{"formula": "stannite Cu2CdSnS4", "case": "Au dopant on a Cu site (Au_{Cu}), 1 out of 8", "experiment": "undoped Cu2CdSnS4 (tetragonal, I-42m): band gap = 1.38 eV", "xc": "sX-LDA", "calculated largest spacing between adjacent energy levels near the Fermi level [eV]": 1.283, "calculated E_gap (HOMO-LUMO) [eV]": 1.283}
{"formula": "Ag1 Cs1 K1 Sb1", "sg": "P21/m", "xc": "BEEF-vdW", "calculated largest spacing between adjacent energy levels near the Fermi level [eV]": 1.102, "calculated E_gap (HOMO-LUMO) [eV]": 1.102}
{"formula": "InAlPSb", "sg": "P2221", "case": "As substituting for Sb, 12.5% As", "xc": "DFT-PBEsol", "calculated largest spacing between adjacent energy levels near the Fermi level [eV]": 0.324, "calculated E_gap (HOMO-LUMO) [eV]": 0.324}
{"formula": "Al4 As4 Ga1 N1", "sg": "Cm", "case": "Si dopant on an As site (Si_{As}) (site 1 of 4), 1 out of 20", "xc": "DFT-r2SCAN", "calculated largest spacing between adjacent energy levels near the Fermi level [eV]": 0.661, "calculated E_gap (HOMO-LUMO) [eV]": 0.000}
{"formula": "Ca1 Ga4 O7", "sg": "C2/c", "case": "Nb dopant on a Ca site (Nb_{Ca}), 1 out of 4", "xc": "DFT-r2SCAN", "remark": "doubtful: the moment doesn't fit the electron count, so bands are partly filled on this k-mesh", "calculated largest spacing between adjacent energy levels near the Fermi level [eV]": 2.994, "calculated E_gap (HOMO-LUMO) [eV]": 0.000}
{"formula": "triclinic CuWO4", "sg": "P-1", "case": "Ta substituting for W, 1 in 4", "experiment": "undoped CuWO4 (triclinic, wolframite-related, P-1): band gap = 2.3 eV (300 K, optical absorption)", "xc": "DFT-r2SCAN", "remark": "not the ground state", "calculated largest spacing between adjacent energy levels near the Fermi level [eV]": 1.193, "calculated E_gap (HOMO-LUMO) [eV]": 0.071}
{"formula": "BaMgS2O8", "sg": "R-3", "case": "Nb substituting for S, 1 in 8", "xc": "DSH", "calculated largest spacing between adjacent energy levels near the Fermi level [eV]": 5.872, "calculated E_gap (HOMO-LUMO) [eV]": 2.452, "total spin moment m_s of the cell [μ_B]": 1, "largest atomic spin magnetic moment [μ_B]": 0.388}
{"formula": "chalcopyrite MgGeAs2", "case": "Pt dopant on a Mg site (Pt_{Mg}), 1 out of 8", "xc": "DD-r2SCANH", "remark": "doubtful", "calculated largest spacing between adjacent energy levels near the Fermi level [eV]": 0.450, "calculated E_gap (HOMO-LUMO) [eV]": 0.450}
{"formula": "Nb1 O5 Ta1", "sg": "C2/m", "case": "Zr dopant on a Nb site (Zr_{Nb}), 1 out of 4", "xc": "r2SCAN+rVV10", "calculated largest spacing between adjacent energy levels near the Fermi level [eV]": 2.457, "calculated E_gap (HOMO-LUMO) [eV]": 0.000}
{"formula": "CuCrO2", "sg": "Cmcm", "case": "Cd substituting for Cu, 1 in 8", "experiment": "undoped CuCrO2 (R-3m): band gap = 3.2 eV", "xc": "DFT-HSE06", "calculated largest spacing between adjacent energy levels near the Fermi level [eV]": 1.498, "calculated E_gap (HOMO-LUMO) [eV]": 0.000}
{"formula": "Al2 Ga3 N6 Sc1", "sg": "P-4m2", "case": "Zn dopant on a Ga site (Zn_{Ga}) (site 1 of 2), 1 out of 12", "xc": "HSEsol", "remark": "doubtful", "calculated largest spacing between adjacent energy levels near the Fermi level [eV]": 2.775, "total spin moment m_s of the cell [μ_B]": 1}
{"formula": "hexagonal Ga2S3", "sg": "P61", "case": "Pb substituting for Ga (site 2 of 2), 1 in 12", "experiment": "undoped Ga2S3 (Cc): band gap = 3.2 eV", "xc": "r2SCAN0", "calculated largest spacing between adjacent energy levels near the Fermi level [eV]": 1.710, "calculated E_gap (HOMO-LUMO) [eV]": 1.673, "total spin moment m_s of the cell [μ_B]": 1, "largest atomic spin magnetic moment [μ_B]": 0.246}
{"formula": "Ag1 Fe1 I4", "sg": "I-4", "case": "Se dopant on an I site (Se_{I}), doped with 12.5% selenium", "xc": "r2SCANh", "remark": "not the ground state; doubtful", "calculated largest spacing between adjacent energy levels near the Fermi level [eV]": 0.432, "calculated E_gap (HOMO-LUMO) [eV]": 0.000}
{"formula": "Li2CdGeO4", "sg": "Pmn21", "case": "Hg substituting for Cd, 1 in 4", "xc": "DFT-HSE06", "calculated largest spacing between adjacent energy levels near the Fermi level [eV]": 3.554, "calculated E_gap (HOMO-LUMO) [eV]": 3.554}
{"formula": "Ba2 La1 O6 Ta1", "sg": "R-3", "xc": "r2SCAN0", "calculated largest spacing between adjacent energy levels near the Fermi level [eV]": 6.255, "calculated E_gap (HOMO-LUMO) [eV]": 6.255}
{"formula": "chalcopyrite CdGeP2", "sg": "I-42d", "case": "Hf substituting for Cd, 1 in 16", "experiment": "undoped CdGeP2 (chalcopyrite, I-42d): band gap = 1.8 eV (298 K)", "xc": "DD-RSH-CAM", "calculated largest spacing between adjacent energy levels near the Fermi level [eV]": 0.878, "calculated E_gap (HOMO-LUMO) [eV]": 0.573, "total spin moment m_s of the cell [μ_B]": 2, "largest atomic spin magnetic moment [μ_B]": 0.507}